Calculated properties

compound & symmetry & case & expt. & functional & result \\
\hline
orthorhombic ordered Ta$_{0.5}$Nb$_{0.5}$W$_{2}$ & Cmmm & periodic 1/1 multilayer & - & PW91 & D(E) averaged from about 0.4 eV below to about 0.4 eV above E$_{F}$ 0.477 states/eV per atom \\
Ni2AgCuSn4 & P2/m & - & - & DFT-PBEsol & lattice parameter a 5.207 Å; b-axis length 4.021 Å; lattice parameter c 7.035 Å; density ρ 8.610 g cm⁻³; ⟨d$_{NN}$⟩ 2.575 Å; lattice parameter β (conventional cell) 90.19 ° \\
rhombohedral ordered Ba$_{0.5}$Sr$_{0.5}$Hf$_{0.5}$Zr$_{0.5}$O$_{3}$ & R$\bar{3}$m & periodic 2/2 multilayer & - & DFT-PBEsol & effective mass of electrons 0.48 m0 \\
GaTe (gallium telluride) & - & two-dimensional structure, double layer, 180° relative rotation, Te facing a hollow of the other layer & - & LDA (VWN) & calculated direct band gap 1.097 eV \\
rhombohedral ordered Hg$_{0.5}$Zn$_{0.5}$Se$_{0.5}$S$_{0.5}$ & R3m & periodic 1/1 multilayer & - & DFT (LDA) & atomic volume 22.9 Å^3/atom \\
fluorite-type CoSi2 & Fm-3m & - & volume 12.87 Å³/atom (diffraction) & DFT-PBE & atomic volume 12.8 Å^3/atom \\
tetragonal ordered Al$_{0.5}$Ga$_{0.5}$P & P$\bar{4}$m2 & periodic 3/3 multilayer & - & PBE+D3 & hole eff. mass (directional harmonic avg.) 0.284 m0 \\
hexagonal Co-Ag-Pd compound Co$_{2}$AgPd & P$\bar{6}$m2 & periodic 1/1 multilayer & - & DFT-PBEsol & D(E) averaged from about 0.4 eV below to about 0.4 eV above E$_{F}$ 1.132 states/eV per atom; spin polarisation of the electronic states near the Fermi level -72.73 %; largest on-site spin moment 1.914 Bohr magnetons \\